compound & symmetry & case & measured & theory & remark & computed bandgap [eV] \\
\hline
BN & F-43m & -2% biaxial strain in the (001) plane & unstrained BN (zincblende, F-43m): band gap 6.4 eV (300 K, indirect) & RPBE & - & 4.4 \\
GaBNP & P3m1, no. 156 & biaxial ε$_∥$ = +1.2%, (0001) plane & - & DFT-PBE & - & 0.4 \\
calcite CaCO3 & R-3c & -1.5% uniaxial strain along [0001] & - & DFT (r2SCAN) & - & 5.7 \\
BeHgS2 & R3m & +3.6% uniaxial strain along [0001] & - & DFT-PBE & - & 0.6 \\
ordered In$_{0.5}$Ga$_{0.5}$N & P3m1, no. 156 & with the lattice vectors of InAlN$_2$ & In0.5Ga0.5N (alloy, wurtzite, P63mc): band gap 1.75 eV (film, 295 K, optical absorption) & GW (G₀W₀@PBE) & - & 1.1 \\
ordered Sn$_{0.25}$Si$_{0.75}$ & P$\bar{4}$m2, no. 115 & biaxial ε$_∥$ = +1.5%, (001) plane & - & DFT-PBEsol & - & 0.3 \\
RbO3Br & R3m & +1% biaxial strain in the (0001) plane, other dimensions held & - & BLYP & doubtful: it relaxed to a cell whose proportions differ from the given one's by over 8% & 3.5 \\
c-boron monophosphide & - & - & band gap 2.0 eV (adamantine, 300 K) & GW (G₀W₀@PBEsol) & - & 1.9 \\
cubic trilithium bismuthide & - & - & band gap 0.7 eV (thermal gap) & RPBE & - & 0.3 \\
zinc-blende ZnSe & F-43m & +2% uniaxial strain along [111] & unstrained ZnSe (F-43m): band gap 2.6 eV (0 K) & HSE06@PBE & - & 2.3 \\
wurtzite zinc(II) oxide & P6$_3$mc, no. 186 & biaxial ε$_∥$ = +2.25%, (0001) plane & unstrained ZnO (wurtzite, P63mc): band gap 3.2 eV & DFT-PBE & - & 0.7 \\
SnRbAs & P6$_3$mc, no. 186 & with the lattice vectors of KSnAs & - & GW (G₀W₀@PBE) & doubtful: the step to a band edge, which was taken from another method's bands, may not hold here & 0.6 \\
defect chalcopyrite CdGa2S4 & I-4 & - & band gap 3.44 eV (single crystal, photoelectric measurements) & HSE06@PBE & - & 3.3 \\
ordered Mg$_{0.5}$Cd$_{0.5}$Se & P3m1, no. 156 & - & - & HSE06@PBE & - & 2.2 \\
Ti$_2$TaC$_3$ & P$\bar{3}$m1, no. 164 & - & - & DFT (LDA) & - & 0.0 \\
zinc-blende aluminium phosphide & - & - & band gap 2.43 eV & GW (G₀W₀@PBE) & - & 2.4 \\
matlockite-type BaFBr & P4/nmm, no. 129 & - & band gap 8.3 eV (excitation spectrum threshold) & hybrid DFT (HSE06) & - & 6.0 \\
BNO$_4$ & I$\bar{4}$, no. 82 & - & - & PBE+D3(BJ) & - & 6.5 \\
PdNiSi4 & R-3m & - & - & DFT (r2SCAN) & - & 0.0 \\
2H-carborundum & - & biaxial ε$_∥$ = +1.5%, (0001) plane & unstrained SiC (2H, P63mc): band gap 3.3 eV & revPBE & - & 2.7 \\
In2PSb & R3m & - & - & DFT-PBE & - & 0.0 \\
Ga3PN2 & I-4m2 & - & - & DFT-PBEsol & - & 0.0 \\
orthorhombic SiS2 & Ibam & - & - & HSE06@PBE & - & 3.7 \\
rutile GeO2 & P42/mnm & +1% biaxial strain in the (001) plane & unstrained GeO2 (rutile, P42/mnm): optical gap 5.35 eV (direct-allowed transition) & DFT (r2SCAN) & - & 2.2 \\